{"compound": "LaCu2InO4", "space_group": "P-3m1", "system": "-1.5% biaxial strain in the (0001) plane", "method": "r²SCAN", "calculated smallest direct gap [eV]": 1.083}
{"compound": "BaSrPb2O6", "space_group": "Imm2", "method": "r²SCAN", "calculated smallest direct gap [eV]": 0.490}
{"compound": "bismuth oxytelluride", "space_group": "#139", "method": "HSE06", "calculated smallest direct gap [eV]": 1.674}
{"compound": "LuScCu2O4", "space_group": "P-3m1", "method": "HSE06", "calculated smallest direct gap [eV]": 3.899}
{"compound": "W₃Te₅S", "space_group": "#8", "method": "TASK", "calculated smallest direct gap [eV]": 1.250}
{"compound": "AgAlS2", "space_group": "P3m1", "method": "vdW-DF3-opt2", "calculated smallest direct gap [eV]": 1.783, "observed": "AgAlS2 (I-42d): band gap 3.13 eV (single crystal, room-temperature gap)"}
{"compound": "GaAlMg₃Se₆", "space_group": "#160", "system": "under uniaxial strain of +3% in the [11̄00] direction, other dimensions fixed", "method": "rMS-RPBEl", "remark": "doubtful: the gap is so narrow that the bands may be crossed or inverted", "calculated smallest direct gap [eV]": 0.132}
{"compound": "Pb₄CdS₅", "space_group": "#71", "method": "N12-SX", "calculated smallest direct gap [eV]": 1.429}